TaGe in F-43m | DFT (PBEsol) | DOS within ~0.2 eV of EF 0.858 states/eV per atom | Fermi velocity averaged over the Fermi surface 3.651 10⁵ m/s
Pb5CdTe6 in C2/m, uniaxial strain ε = +3% along [010] | DFT (PBE) (remark: without LO-TO splitting) | highest-frequency Γ mode without LO–TO splitting 111 cm⁻¹
I2O5 in P21/c, +3% (010) biaxial strain | DFT (PBEsol) | cell volume per atom 15.7 Å³ per atom
MgZn7O8 in C2/m, -1% (001) biaxial strain | DFT (PBEsol) | theoretical lowest direct bandgap 1.184 eV
ZrSe2 in P-3m1, uniaxial strain ε = -3% along [11-20] | PBE+D3(BJ) | cell volume per atom 23.7 Å³ per atom
AlInO3 in R-3c, +2% (0001) biaxial strain | MACE-MPA-0 (machine-learned potential) | cell volume per atom 10.5 Å³ per atom
TaSi3C2Ge2 in Pm | DFT (PBE) | formation enthalpy 0.10 eV atom⁻¹
SnSi3Ge4 in I-42m, +3.6% [001]/[110] shear strain | GFN1-xTB (tight binding) (remark: without LO-TO splitting) | highest-frequency Γ mode without LO–TO splitting 354 cm⁻¹
Ga3AlO6 in Cm, uniaxial strain ε = +2% along [010] | PET-OMat-S+D3(BJ) (machine-learned potential) | cell volume per atom 10.5 Å³ per atom
Pb5C4Ge in R3m | PET-MAD-S 1.6 (machine-learned potential) | elastic constant C44 24.09 GPa
Sc2O3 in R3m, +2.4% uniaxial strain along [11-20] | PBEsol0 | theoretical lowest direct bandgap 5.881 eV; vs measured: unstrained Sc2O3 (Ia-3): band gap 6.0 eV (approximate)
tetrataenite (NiFe), -0.5% (001) biaxial strain | DFT (PBEsol) | net spin moment 1.57 μB per atom; vs measured: unstrained NiFe (alloy, Fm-3m): saturation moment per atom 1.64 μB (magnetic induction)
In2BSb3 in Imm2 | DFT (PBE) | DOS within ~0.2 eV of EF 0.068 states/eV per atom
KCo2In9 in P6/mmm, at a pressure of 2 GPa | DFT (PBE) | a-axis lattice constant 8.771 Å | c 4.224 Å | D_calc 7.024 g/cm3 | nearest-neighbor distance averaged over all atoms 2.791 Å | distance from indium to the closest atom in its first coordination shell 2.532 Å | first-shell In bond distance (max.) 3.283 Å; vs measured: KCo2In9 (P6/mmm) at ambient pressure: a = 8.791, c = 4.236 Å (293 K, diffraction)
α-GaN | PET-MAD-S 1.6 (machine-learned potential) | cell volume per atom 11.4 Å³ per atom; vs measured: volume 11.52 Å³/atom (diffraction)
NbCoAl2 in I-4m2 | MACE-MPA-0 (machine-learned potential) | lowest optical-branch frequency at the BZ center (negative for an imaginary mode) 105.8 cm⁻¹